Computed values

cadmium sulphide (CdS) (No. 194) by r²SCAN → mean atomic volume 24.2 A^3/atom; vs experimental value: CdS (F-43m): volume 24.81 Å³/atom (diffraction)
Mn2Si (Cmcm) by r²SCAN → mean atomic volume 12.8 A^3/atom
Ac₂BaO₄ (No. 62), (0 0 1) face by r²SCAN (remark: on (001), C next to Ac and Ba, H to O) → E_ads(dissociated CH₄, adjacent fragments, r2SCAN) 0.82 eV
MgMo3B8 (C2/m) by r²SCAN (remark: the magnetic order is undecided) → maximum atomic magnetic moment μ_max 0.33 Bohr magnetons, volume magnetization μ0M 0.00 T, spin polarization ratio at the Fermi energy (absolute value) 0.00 %, E(lowest non-FM order) − E(FM) -3 meV per magnetic atom
Ir₂CaNaO₆ (No. 59) by r²SCAN → B0 129 GPa
Ta₁₆RbSi₄Te₁₆ (No. 83) by r²SCAN+rVV10 → net magnetization 0.00 μB/atom
Nb₆SiSb (No. 200) by r²SCAN → density ρ 8.36 g/cm³, formation energy with respect to competing phases 67 meV atom⁻¹, cohesive energy 6.06 eV atom⁻¹, electronic DOS g(EF) 1.15 per eV per atom
WSc₆O₁₂ (No. 148) by r²SCAN → formation energy per atom -3.57 eV atom⁻¹; vs experimental value: formation enthalpy -6577.2 kJ/mol